With HSEsol, we obtain for CsErCdTe₃ (space group No. 63) a volume of 36 Å³ per atom. In experiments on it, the volume is 36.59 Å³/atom (293 K, diffraction).
With r²SCAN, we obtain for B27 YCu a volume of 21 Å³ per atom.
Calculations on Zr₈O₃N₂ (space group No. 12) with r²SCAN yield a formation energy of -1.9 eV per atom.
With HSE06, we obtain for rock-salt YN a formation energy of -1.8 eV per atom. As measured, it has a formation enthalpy of -71.5 kcal/mol (fcc, 298 K).